Calculated properties

Within PET-OMat-S (machine-learned potential), trigonal Na₂CuCl₃ [P3̄m1] is found to have a C11 of -25.39 GPa, a C12 of 104.8 GPa, a C13 of 21.98 GPa, a C33 of 55.29 GPa and a C44 of -27.09 GPa.
Within PBE+D3(BJ), tsumoite (BiTe) (biaxial ε_∥ = -1.5%, (0001) plane) is found to have a volume of 33.0 Å³ per atom. When unstrained BiTe (P-3m1) is measured, the volume is 33.94 Å³/atom (diffraction).
K3TaO8 [I-42m] (+1.5% biaxial strain in the (001) plane) was studied in DFT (r2SCAN), where its theoretical band-gap energy equals 3.95 eV.
Within DFT (LDA), tetragonal La₂YAlO₆ [P4/mmm] (remark: doubtful) is found to have a direction-averaged hole mass m_h (harmonic mean) of 0.686 m0.
trigonal ordered In₀.₅Al₀.₅Sb [P3m1] was studied in DFT (PBEsol), where its volume equals 31.8 Å³ per atom.
Within DFT (PBEsol), cubic Cs₂NaBiF₆ [Fm3̄m] (lattice fixed to that of Cs₂CuBiF₆) is found to have a CBM effective mass of 1.32 m0.
Within GLLB-SC, monoclinic CaCdBr₄ [P2/m] (-1.5% strain applied along the [001] axis) is found to have a theoretical band-gap energy of 5.11 eV.
Within DFT (PBEsol), rhombohedral HfMoCN [R3m] is found to have a volume of 10.9 Å³ per atom.
Within DFT (PBE), trigonal ordered In₀.₅Al₀.₅N [P3m1] is found to have a lattice parameter a of 3.341 angstrom, a c lattice constant of 16.44 angstrom, a density ρ of 5.321 g/cm³, a mean nearest-neighbour distance of 1.982 angstrom, a shortest center-to-vertex distance in the Al coordination polyhedron of 1.884 angstrom and a distance from aluminum to the furthest atom in its first coordination sphere of 2.007 angstrom.
hexagonal Co₃Ni [P6̄m2] was studied in DFT (r2SCAN), where its density of states within about 0.2 eV of the Fermi energy equals 0.744 states/eV per atom, its mean Fermi speed equals 3.759 10⁵ m/s, its spin polarisation near the Fermi level equals -66.51 % and its largest atomic spin magnetic moment equals 1.808 μ_B.
Within DFT (PBEsol), TaVS5 [Amm2] is found to have a density ρ of 4.089 g/cm³, a mean nearest-neighbour distance of 2.285 angstrom, a lattice parameter a of 4.553 angstrom, a length of lattice vector b of 4.641 angstrom, a c lattice constant of 15.07 angstrom and an average of the 6 shortest interatomic distances from the V site of 2.324 angstrom.
trigonal BaSr₂S₃ [P3̄m1] was studied in DFT (PBEsol), where its volume equals 28.3 Å³ per atom.